Experimentally, Bi2WO6 (orthorhombic Aurivillius, Pca21) at ambient pressure has a highest zone-centre phonon of 816 cm⁻¹ (powder, 300 K, Raman).
Q: What does r²SCAN give for bismuth tungsten oxide (Bi2WO6) (space group #41) (at a pressure of 8 GPa) (remark: without LO-TO splitting)?
A: The top zone-centre optical mode is 1045 cm-1.

Q: What does r²SCAN give for TaMnIrAl intermetallic (space group #216) (+1.5% axial strain along [111] at fixed cross-section) (remark: without LO-TO splitting)?
A: The top zone-centre optical mode is 315 cm-1.

Task: estimate the GGA-PBEsol result for La2PtAg intermetallic (space group #123) (remark: without LO-TO splitting).
Answer: top zone-centre optical mode 121 cm-1

Q: What does PET-OMat-S (machine-learned potential) give for MoCoRh5Pb intermetallic (space group #47) (remark: without LO-TO splitting)?
A: The top zone-centre optical mode is 229 cm-1.

Q: What does GGA-PBEsol give for CsRbH2Se2 (space group Pm) (remark: without LO-TO splitting)?
A: The top zone-centre optical mode is 2286 cm-1.

Task: estimate the GGA-PBEsol result for Sc5Co4Ni (space group P4/mmm) (+0.8% uniaxial strain along [100]) (remark: without LO-TO splitting).
Answer: top zone-centre optical mode 310 cm-1

Q: What does SevenNet-0 (machine-learned potential) give for NiZnGa intermetallic (space group #47) (remark: without LO-TO splitting)?
A: The top zone-centre optical mode is 293 cm-1.

Task: estimate the r²SCAN result for herzenbergite (SnS) (at a pressure of 1 GPa) (remark: without LO-TO splitting).
Answer: top zone-centre optical mode 294 cm-1

Task: estimate the HSE result for HfScSi (space group Ima2) (remark: without LO-TO splitting).
Answer: top zone-centre optical mode 315 cm-1

Task: estimate the GGA-PBEsol result for CaZnOS (space group P63mc) (+1.5% uniaxial strain along [11-20], other dimensions held) (remark: without LO-TO splitting).
Answer: top zone-centre optical mode 597 cm-1

Task: estimate the SevenNet-0 (machine-learned potential) result for WMnFeAl (space group F-43m) (+2% biaxial strain in the (001) plane) (remark: without LO-TO splitting).
Answer: top zone-centre optical mode 341 cm-1

Task: estimate the r²SCAN result for Mg5Se2Te3 (space group R3m) (remark: without LO-TO splitting).
Answer: top zone-centre optical mode 314 cm-1